Calculated properties

Crystal & Symmetry & System & Functional & Volume [Å³/atom] & measured \\
\hline
MoWAl10 & P321 & 2 + 2 superlattice & DFT (PBEsol) & 15.1 & - \\
Al$_2$Cu$_4$NbTi & P4/mmm & 2/2 SL & r2SCAN meta-GGA & 13.7 & - \\
Mn$_4$TiZr & F-43m & - & DFT (PBEsol) & 13.1 & - \\
SnNb$_2$SiAs$_2$ & P-4m2 & 1/1 SL & PET-OMat-S (machine-learned potential) & 18.3 & - \\
Hf$_3$Si & Pm-3n & - & MACE-MPA-0 (machine-learned potential) & 18.7 & - \\
GaCuAgSc & F-43m & - & PET-MAD-S 1.6 (machine-learned potential) & 16.1 & - \\
hcp Ag & P63/mmc & - & HISS & 17.8 & volume 17.81 Å³/atom (diffraction) \\
Ag4PtAu & P-3m1 & 1 + 1 superlattice & r2SCAN meta-GGA & 16.8 & - \\
Au$_2$Ni$_2$ZrHfSi$_4$ & P-4m2 & 1/1 SL & r2SCAN meta-GGA & 15.2 & - \\
InBiAsP & R3m & 2/2 SL & DFT (PBEsol) & 23.3 & - \\
B$_2$AsP & P-4m2 & 2/2 SL & r2SCAN meta-GGA & 12.6 & - \\
Ge4SeSTe2 & Pm & 1 + 1 superlattice & rev-vdW-DF2 & 26.4 & - \\
MgPb2SnSe2S2 & Cm & 1 + 1 superlattice & HSE06 hybrid DFT & 25.2 & - \\
Ru$_2$SiGe & R-3m & 4/4 SL & DFT (PBEsol) & 12.9 & - \\
ScRbSe$_2$ & R3m & - & r2SCAN meta-GGA & 27.7 & - \\
NiAs-type aluminum arsenide & - & - & HSE06 hybrid DFT & 18.0 & AlAs (F-43m): volume 22.67 Å³/atom (diffraction) \\
CoCu3 & I4/mmm & - & r2SCAN meta-GGA & 11.5 & - \\
AuRbC$_2$ & P4/mmm & - & DFT (PBEsol) & 25.7 & - \\
NbIr3 & P63/mmc & - & PET-OMat-S (machine-learned potential) & 15.2 & NbIr3 (Pm-3m): volume 14.75 Å³/atom (diffraction) \\
MoWPt4Pd4 & P21/m & 2 + 2 superlattice & EAM (force field) & 15.4 & - \\
Al$_4$NiPtAgCo & Pmmm & 1/1 SL & rVV10 & 13.8 & - \\
B1 zinc telluride & - & - & DFT (PBEsol) & 22.7 & ZnTe (F-43m): volume 28.08 Å³/atom (diffraction) \\
MoWPt2Pd2 & Pmm2 & 1 + 1 superlattice & EAM (force field) & 15.8 & - \\
Al$_2$Cu$_2$Ni$_2$ZrHf & P3m1 & 1/1 SL & r2SCAN meta-GGA & 14.7 & - \\
β-mercury sulfide & - & - & CHGNet 0.3.0 (machine-learned potential) & 27.0 & volume 25.05 Å³/atom (diffraction) \\
PdNiGe & P4/nmm & - & DFT (PBEsol) & 13.3 & - \\
Pd$_2$NbTa & Pccm & 2/2 SL & r2SCAN meta-GGA & 16.5 & - \\
ZnAlAu & P4/mmm & 2/2 SL & r2SCAN meta-GGA & 18.1 & - \\
Cs2HfF4Br2 & C2/m & - & DFT (PBEsol) & 27.7 & - \\
CuCNS & P63mc & - & DFT (PBEsol) & 16.6 & CuCNS (Pbca): volume 16.53 Å³/atom (diffraction) \\
hexagonal yttrium disilicide & - & - & DFT (PBEsol) & 18.6 & volume 17.71 Å³/atom (diffraction) \\
LiSePS & Pm & - & DFT-LDA & 17.8 & - \\